Computed values

Formula & Symmetry & Theory & Result & lab value \\
\hline
La$_2$Mg$_4$CoPt & Amm2, orthorhombic & r2SCAN meta-GGA & magnetic Curie temperature 198 K; mean-field ordering temperature 287 K; Curie-Weiss temperature θ$_{CW}$ 287 K; bandwidth of spin-wave excitations 190 meV & - \\
Pr4Ga2O9 & P21/c & r2SCAN meta-GGA & average volume per atom 16.0 Å³ per atom & volume 15.62 Å³/atom (295 K, diffraction) \\
Zr3Zn2Ga4 & C2/m & r2SCAN meta-GGA & calculated E$_{gap}$ 0.00 eV & - \\
TlUV$_2$O$_8$ & P$\bar{3}$m1, trigonal & r²SCAN+U & electron eff. mass (ab plane) 1.2 m0 & - \\